crystal	symmetry	case	method	remark	highest zone-center phonon [cm⁻¹]	experiment
YGaN2	P4/mmm	-	MACE-MPA-0 (machine-learned potential)	without LO-TO splitting	518	-
rock-salt SrO	Fm-3m	at 10 GPa	PBE+D3	doubtful; without LO-TO splitting	257	SrO (Fm-3m) at ambient pressure: highest zone-centre phonon = 224 cm⁻¹
wurtzite GaN	P63mc	-0.75% biaxial strain in the (0001) plane	GGA-PBEsol	without LO-TO splitting	684	unstrained GaN (P63mc): highest zone-centre phonon = 692 cm⁻¹ (300 K, inelastic x-ray scattering)
In2Ga2NSb3	R3m	-	MACE-MPA-0 (machine-learned potential)	without LO-TO splitting	516	-
tungsten trioxide (WO3)	Pm-3m, #221	-	GGA-PBE	without LO-TO splitting	561	-
Cu2O	Pn-3m	-	r²SCAN	doubtful; without LO-TO splitting	656	highest zone-centre phonon = 605 cm⁻¹ (cuprite, single crystal, infrared reflectance with Kramers-Kronig transformation)
ScInN2 (scandium indium nitride)	P-6m2, #187	-	GGA-PBEsol	without LO-TO splitting	539	-
antiperovskite SnCa3O	-	sheared by +2.25% between the [001] and [110] axes	r²SCAN	without LO-TO splitting	306	-
AlGaIn2S5O	Cm, #8	-	SevenNet-l3i5 (machine-learned potential)	without LO-TO splitting	464	-
GeSiS4	P-4m2, #115	-	DFT-LDA	without LO-TO splitting	614	-
wurtzite gallium phosphide	-	-	BLYP+D3	without LO-TO splitting	366	GaP (F-43m): highest zone-centre phonon = 366 cm⁻¹ (300 K, infrared reflectivity)
Sn2HfNbO6	P4/mmm	-	MACE-MPA-0 (machine-learned potential)	without LO-TO splitting	627	-